OFR2 run on indium bismuth selenide InBi2Se4 (space group Pbam), lattice parameters set to InBi2S4 values finished: average DOS within approximately ±0.4 eV of the Fermi level = 0.374 states/eV per atom
MACE-MPA-0 (machine-learned potential) run on T′-lanthanum copper oxide (space group I4/mmm), +1.6% biaxial strain parallel to (100) finished: average volume per atom = 14.9 Å^3/atom [measured: unstrained La2CuO4 (Cmce): volume = 13.58 Å³/atom (diffraction)]